Formula; Space group; Case; Functional; Mean atomic volume [Å³ per atom]; experimental value
ordered MoSe₁.₂₅Te₀.₇₅; P3m1; -; PBE+D3(BJ); 21.2; -
TiTaW₂N₄; P3m1; at 6 GPa; PET-OMAD-S (machine-learned potential); 11.7; -
Rh₂NiCu; Cm; -; LDA; 12.0; -
ScInO3; R32; -; SevenNet-0 (machine-learned potential); 12.7; -
V2TaMoS8; P-6m2; +0.75% biaxial strain in the (0001) plane; PBE+D3(BJ); 17.6; -
Au₂O₃I; R3̄m; -; PET-OMAD-S (machine-learned potential); 16.9; -
Ru₄RhCoAl₆; P4mm; +2.25% biaxial strain in the (001) plane; PBEsol; 13.3; -
TiNbAlC; P3̄m1; -1.5% biaxial strain in the (0001) plane; PBE; 14.0; -
ZnLa₂TiO₆; R3̄; -; r²SCAN; 12.3; ZnLa2TiO6 (P21/c): volume 12.33 Å³/atom (diffraction)
TiZr₂O₆; Immm; at 1.5 GPa; PBE; 10.5; -
Li₂Sb₂O₃Te₃; R3; -; PET-OMat-S (machine-learned potential); 21.5; -
Ag₃Cu₃Sn₂; Pmm2; +2% biaxial strain in the (001) plane; PET-OMAD-S (machine-learned potential); 16.3; -